Computed values

According to SCAN, cubic Ca3 N1 Sb1 (#221) (+3.6% uniaxial strain along [001], other dimensions held) has a calculated minimum direct energy gap of 0.552 eV. According to PET-MAD-S 1.6 (machine-learned potential), rutile tin(IV) oxide (-1% uniaxial strain along [001]) has a mean atomic volume of 12.0 A^3/atom. Measurements on unstrained SnO2 (P42/mnm) find a volume of 11.91 Å³/atom (diffraction).